Computed values

We ran DFT-PBE on Lu₂In₃Sn₃ (space group Pmm2) and found that its calculated density is 8.690 g cm⁻³, its average nearest-neighbor distance ⟨d_NN⟩ is 3.226 Å, its a-axis lattice constant is 4.586 Å, its unit-cell edge length b is 6.600 Å, its c-axis lattice parameter is 6.632 Å and its Sn-site bond length averaged over the 12 nearest neighbours is 3.289 Å.
When B2 TiFe is calculated with DFT-PBE (remark: without LO-TO splitting), the top zone-centre optical mode is 243 cm⁻¹.
We ran DFT-PBE on a sheet of WMoTe4 (-1% biaxial strain in its plane) and found that its vacuum work function is 4.33 eV.
When LuScSi₂Se₇ (space group C2) (at 8 GPa) is calculated with DFT-r2SCAN, the V/N is 23.1 Å^3/atom.
We ran PBE+D2 on wurtzite BeS (space group P6₃mc) and found that its second-order elastic constant C33 is 229.9 GPa and its second-order elastic constant C44 is 57.44 GPa.
We ran DFT-PBEsol on HgMg3S3Se (space group P3m1) (remark: without LO-TO splitting) and found that its top zone-centre optical mode is 374 cm⁻¹.
When BaAuInAs₂ (space group P3m1) is calculated with MACE-MPA-0 (machine-learned potential), the Hill shear modulus is 18.45 GPa, the Young's modulus (Voigt–Reuss–Hill average) is 48.23 GPa, the second-order elastic constant C11 is 84.93 GPa, the second-order elastic constant C12 is 34.02 GPa, the second-order elastic constant C13 is 25.80 GPa and the second-order elastic constant C33 is 50.34 GPa.
We ran DFT (LDA) on MoP (space group P6̄m2) (at 5 GPa) and found that its V/N is 13.6 Å^3/atom. Experiment gives MoP (P-6m2) at ambient pressure a volume of 14.35 Å³/atom (diffraction).
When Na3OCl (space group Pm-3m) (on the lattice of Na3OBr) is calculated with PBE+D3, the hole conductivity effective mass (directional harmonic mean) is 1.766 m₀.
When CSi₇ (space group Amm2) is calculated with DFT-PBEsol, the V/N is 17.4 Å^3/atom.
When Ti₃PtSi₄ (space group Pm) (-4.5% uniaxial deformation along [001], cell otherwise fixed) is calculated with DFT-PBEsol, the density of electronic states g(E) within roughly 0.2 eV on either side of the Fermi level is 0.621 states/eV per atom, the total energy per atom referenced to zero strain is 19.41 meV atom⁻¹ and the uniaxial stress (tension positive) is -9.146 GPa.
When Ta2Mo2S5Se3 (space group Pm) (+1% biaxial strain in the (001) plane) is calculated with rSCAN (remark: doubtful), the density of electronic states g(E) within roughly 0.4 eV on either side of the Fermi level is 0.428 states/eV per atom.
We ran CHGNet 0.3.0 (machine-learned potential) on RbTl₂Bi (space group Fm3̄m) (-0.8% (001) biaxial strain) and found that its V/N is 36.0 Å^3/atom.
When FeCoPt₂ (space group Cmmm) is calculated with DFT (LDA) (remark: doubtful: it includes the strain energy of another functional's geometry), the formation energy per atom is -0.07 eV per atom.
We ran MACE-MPA-0 (machine-learned potential) on IrCoSi2 (space group P21) and found that its V/N is 12.1 Å^3/atom.
We ran DFT-PBEsol on MnPdGe (space group P6̄2m) and found that its net magnetization is 1.12 μB per atom. Measurements on it find a saturation moment per atom of 1.167 μB (powder, 6 K, saturation magnetization).
When rock-salt NaBr (space group Fm-3m) is calculated with DFT-PBEsol, the low-frequency dielectric constant is 6.5. Measurements on it find a static permittivity of 5.99 (NaCl structure).
When Fe₃Au (space group Pm3̄m) is calculated with DFT-PBE (remark: doubtful), the average Fermi velocity is 3.044 10⁵ m/s.
When NiAgPt₂ (space group P4/mmm) (constrained to the NiAgCu₂ lattice) is calculated with rSCAN, the net magnetization is 0.29 μB per atom.
When LaLuAl2O6 (space group I-42m) (at 6 GPa) is calculated with PBE+D3(BJ), the calculated band gap E_g is 3.87 eV.
When In₄Ga₃As₇ (space group R3m) (R3m-type order, 43% pairs of dissimilar atoms) is calculated with DFT-PBE, the calculated band gap E_g is 0.00 eV.
We ran DFT (LDA) on Ag2HgSiTe4 (space group I-42m) (remark: without LO-TO splitting) and found that its top zone-centre optical mode is 353 cm⁻¹.
We ran DFT-r2SCAN on Hf₂CuAl (space group P3m1) and found that its density of electronic states g(E) within roughly 0.2 eV on either side of the Fermi level is 0.557 states/eV per atom and its average Fermi velocity is 3.530 10⁵ m/s.
We ran DFT (LDA) on InAlN2 (space group R-3m) and found that its second-order elastic constant C33 is 491.7 GPa, its second-order elastic constant C44 is 127.7 GPa, its Hill-averaged Poisson ratio is 0.241, its polycrystalline longitudinal elastic wave velocity v_l is 7.707 km s⁻¹, its transverse elastic wave velocity in the polycrystal is 4.504 km s⁻¹ and its Debye temperature from elastic constants is 684.8 K.